Calculated properties

We ran rVV10 on tetragonal Mg2TiRh4In intermetallic (space group P4/mmm) and found that its mean atomic volume is 15.7 Å^3/atom. We ran DFT-r2SCAN on triclinic CsTaOBr3Cl (space group P1) and found that its mean atomic volume is 29.7 Å^3/atom. When tetragonal WGeSi (space group I4mm) is calculated with HISS, the mean atomic volume is 13.9 Å^3/atom. We ran DFT-PBEsol on cubic Cu3In intermetallic (space group Pm-3m) and found that its mean atomic volume is 13.6 Å^3/atom. We ran r2SCAN+SOC on cubic NiCuTe (nickel copper telluride) (space group F-43m) ((001) plane strained biaxially by -3%) and found that its mean atomic volume is 16.3 Å^3/atom. When orthorhombic Ba2ZnO3 (barium zinc oxide) (space group Immm) is calculated with DFT-r2SCAN, the mean atomic volume is 17.6 Å^3/atom. In the lab, Ba2ZnO3 (C2/c) shows a volume of 17.36 Å³/atom (diffraction). We ran DFT-r2SCAN on PrFe2 (space group Fd-3m) (remark: doubtful) and found that its mean atomic volume is 16.6 Å^3/atom. We ran DFT-r2SCAN on monoclinic Ag5Sn intermetallic (space group C2) ((100) plane strained biaxially by -3%) and found that its mean atomic volume is 17.9 Å^3/atom. We ran DFT-r2SCAN on tetragonal RbInTe2 (rubidium indium telluride) (space group I4/mcm) and found that its mean atomic volume is 37.4 Å^3/atom. When Ba4Ge3O10 (space group I4/mmm) is calculated with DFT-PBEsol, the mean atomic volume is 13.0 Å^3/atom. When rhombohedral platinum (space group R-3m) is calculated with DFT-PBEsol, the mean atomic volume is 15.1 Å^3/atom. When Pt (Fm-3m) is measured, the volume is 15.09 Å³/atom (diffraction). We ran mBEEF on tetragonal SrCa2NP (space group P4/mmm) and found that its mean atomic volume is 22.8 Å^3/atom.